Simulation summary

compound  symmetry  case  functional  remark  highest phonon wavenumber at q = 0 (without LO–TO splitting) [1/cm]  measured
LuSbI6  C2  -  rVV10  without LO-TO splitting  152  -
Ru3Ti  Pm-3m  lattice fixed to that of TiCo3  WC  without LO-TO splitting  389  -
CuAuAgSbSe4  P222  lattice fixed to that of AgAuCuSbTe4  PBEsol  without LO-TO splitting  168  -
LaSbO4  I41/a  -  PBEsol  without LO-TO splitting  708  -
Sn8GeSi  I-4  -  PET-OMAD-S (machine-learned potential)  without LO-TO splitting  312  -
chalcopyrite copper thiogallate  -  -  LDA  without LO-TO splitting  369  highest zone-centre phonon = 372 cm⁻¹ (chalcopyrite, Raman spectroscopy)
GaAl3In4O12  P-1  -  PBEsol  without LO-TO splitting  679  -
Au2GeSe3  Imm2  -  r2SCAN  without LO-TO splitting  254  -
Cu3Mg2S4Te  R3m  -  r2SCAN  without LO-TO splitting  405  -
CdBaH2O2At2  Cm  -  HSE06  without LO-TO splitting  3792  -
Ga3In2P4Sb  Imm2  -  PET-MAD-S 1.6 (machine-learned potential)  without LO-TO splitting  360  -
hexagonal close-packed lutecium  -  under biaxial strain of +3% in the (11-20) plane  HSE06  without LO-TO splitting  110  -